| compound | symmetry | case | theory | remark | result | measured |
|---|---|---|---|---|---|---|
| rutile-type ZrO2 | - | - | MACE-MPA-0+D3(BJ) (machine-learned potential) | - | volume 13 Å³ per atom | ZrO2 (P21/c): volume 11.74 Å³/atom (diffraction) |
| NaCsGeCl6 | F-43m | - | DFT (PBEsol) | - | volume 29 Å³ per atom | - |
| spinel LiV2O4 | - | started as Fd-3m | vdW-DF | - | density of states within about 0.4 eV of the Fermi level 0.654 states/eV per atom; spin polarisation near the Fermi level 90.69 %; largest spin moment on one atom 1.412 μB; energy relative to the P21/m structure -58.47 meV/atom | - |
| marcasite RuP2 | - | +3% biaxial strain in the (100) plane | CHGNet 0.3.0 (machine-learned potential) | doubtful: it relaxed to a cell whose proportions differ from the given one's by over 8% | volume 15 Å³ per atom | unstrained RuP2 (Pnnm): volume 14.42 Å³/atom (diffraction) |